Calculations on SiS2-type BeBr2 (-3.6% strain along [001], no Poisson relaxation) with PBE+D3(BJ) yield a static dielectric constant of 4.1.
With r2SCAN+rVV10, we obtain for S2 Se2 Sn1 Zr1 (P3m1) a calculated smallest direct gap of 1.565 eV.
With r²SCAN, we obtain for KBi2 intermetallic (Fd-3m) ((001)-plane biaxial strain: +2.4%) (remark: doubtful: the k-mesh, or the interpolation on it, may be too coarse) an energy relative to the unstrained cell of 0.163 meV/atom and a mean in-plane stress, positive in tension of 0.454 GPa.
With MACE-MPA-0 (machine-learned potential), we obtain for AuLaO2 (P63/mmc) a formation energy of -2.35 eV/atom.
Calculations on Mo3Ag intermetallic (Pm-3n) with GGA-PBEsol yield a density of states at the Fermi level of 0.680 states/eV per atom.
Calculations on Hg1 Pb1 S1 Te1 (R3m) with DFT-LDA (remark: without LO-TO splitting) yield a highest zone-center phonon of 185 cm-1.
With rev-vdW-DF2, we obtain for SnGeSeTe (Pmc21) (-1% biaxial strain in the (100) plane) (remark: doubtful: the gap is so narrow that the bands may be inverted) an electron effective mass of 0.17 m_e.
With DFT-LDA, we obtain for mercury titanium oxide (HgTiO3) (Imma) a formation energy of -2.18 eV/atom.
Calculations on magnesium zinc oxide (Mg5ZnO6) (C2/m) ((001)-plane biaxial strain: -3%) with PBEsol+D3 yield a volume of 8.9 Å³/atom.
Calculations on ordered Zr0.75Hf0.25O2 (P4/mmm) (4.5 GPa) with HSE06@PBE yield a calculated band gap of 5.42 eV.
Calculations on TiCo2Al intermetallic (P4/mmm) (-3% [001] uniaxial strain) with GGA-PBEsol yield a mean transverse strain of 0.980 %.
Calculations on sodium zinc sulfide (Na2ZnS2) (Ibam) with GGA-PBE yield a formation energy of -0.98 eV/atom.
With GGA-PBE, we obtain for MgZrRuIn (P4mm) (+3% uniaxial strain along [110], other dimensions held) a density of states within about 0.2 eV of the Fermi level of 0.483 states/eV per atom and a mean Fermi velocity of 4.314 10⁵ m/s.
With PET-MAD-S 1.6 (machine-learned potential), we obtain for ordered CdSe0.8Te0.2 (I-4m2) an elastic constant C44 of 22.12 GPa, a Poisson's ratio (Hill average) of 0.345, a longitudinal speed of sound in a polycrystal of 3.451 km/s, a transverse speed of sound in a polycrystal of 1.677 km/s and an elastic Debye temperature of 180.4 K.
With GGA-PBE, we obtain for Hf1 Sb2 Se2 Sr1 (P4mm) (using the SrHfSb2Te2 cell parameters) (remark: without LO-TO splitting) a highest zone-center phonon of 162 cm-1.
With DFT-LDA, we obtain for C1 Ca1 N2 (R-3m) (strained +4.5% in shear between [0001] and [1-100]) a hole mass (harmonic mean over directions) of 0.759 m_e, an energy relative to the unstrained cell of 0.001 meV/atom and a shear stress of 0.025 GPa.
Calculations on α-cristobalite SiO2 (P4_12_12) ((001)-plane biaxial strain: +1.2%) with HSE06@PBE yield a calculated band gap of 7.26 eV. Measurements on unstrained SiO2 (phase not stated) find a band gap of 8.95 eV.
With PET-OMAD-S+D3(BJ) (machine-learned potential), we obtain for ordered ZnSe0.5Te0.5 (R3m) (remark: without LO-TO splitting) a highest zone-center phonon of 224 cm-1.
Calculations on ordered HfS0.25Se1.5Te0.25 (P3m1) (+1.5% [1-100] uniaxial strain) with PBE+D3(BJ) yield a volume of 24.6 Å³/atom.
With GGA-PBE, we obtain for ordered Sn0.2Ge0.4Si0.4 (R3m) (1 GPa) a volume of 24.3 Å³/atom.
With GGA-PBEsol, we obtain for tantalum tungsten titanium nitride (TaWTiN3) (P-62c) a density of states within about 0.4 eV of the Fermi level of 0.139 states/eV per atom and an energy relative to the P-6 order of -13.32 meV/atom.
With WC, we obtain for titanium vanadium oxide (TiVO4) (Cmmm) a volume of 10.1 Å³/atom.
With rev-vdW-DF2, we obtain for tin zinc oxide (SnZnO2) (Pm) (1.5 GPa) a calculated band gap of 0.43 eV.
With DFT-LDA, we obtain for NiO2 (R-3m) (+2.4% biaxial strain in the (0001) plane, other dimensions held) an electron effective mass of 0.97 m_e.
With GFN1-xTB (tight binding), we obtain for ordered Si0.5Ge0.5 (P6_3mc) ((0001)-plane biaxial strain: -4.5%) a calculated band gap of 0.00 eV. When Si0.5Ge0.5 (alloy, amorphous) is measured, the optical gap is 1.43 eV (film, hydrogenated a-Si,Ge:H, about 50 at.% Ge, magnetron sputtered, Tauc plot).
Calculations on RhCu2Al6 (C2/m) (at 15 GPa) with optB88-vdW (remark: doubtful) yield a density of states within about 0.2 eV of the Fermi level of 0.252 states/eV per atom.
With HSE06@PBE, we obtain for ordered Mg0.375Zn0.625S0.5Se0.5 (Pm) (-1.5% [010] uniaxial strain) a calculated smallest direct gap of 2.879 eV.
Calculations on pyrochlore Lu2Hf2O7 (Fd-3m) with r2SCAN+rVV10 yield an electron effective mass of 0.54 m_e.
With EAM (force field), we obtain for Fe2Co3Ni intermetallic (Cm) a bulk modulus of 172 GPa.
Calculations on B3PAs2 (Imm2) (+2.4% biaxial strain in the (100) plane) with HSE06@PBE yield a calculated band gap of 1.63 eV.
With GGA-PBE, we obtain for TiO2-II ((010)-plane biaxial strain: -3%) a volume of 10.2 Å³/atom. In experiments on unstrained TiO2 (P42/mnm), the volume is 10.41 Å³/atom (diffraction).
With GGA-PBE, we obtain for CoRu intermetallic (P3m1) (remark: doubtful) a volume of 12.5 Å³/atom.